Computed values

Within PBEsol, MgPbZnSnTe4 (P2/m) is found to have a volume per atom of 28 A^3/atom.
Within SG4, Y10PN (P2/m) ((001) in-plane biaxial strain of +3%) is found to have a DOS near E_F (about ±0.4 eV) of 1.315 states/eV per atom, a ΔE vs. the undeformed cell of 17.60 meV per atom and a direction-averaged in-plane stress σ_ip (positive for tension) of 3.157 GPa.
Within HSE06, In3GaP4 (P-43m) is found to have a calculated lowest direct band-gap energy E_dir of 1.578 eV. In experiments on In0.75Ga0.25P (P63mc), the band gap is 1.6 eV (nanostructure, 10 K, photoluminescence assigned to band-to-band emission).
Within r2SCAN, RbInBr3 (Imm2) is found to have an average ε_∞ of 2.878 and a static refractive index n(0) averaged over directions of 1.696.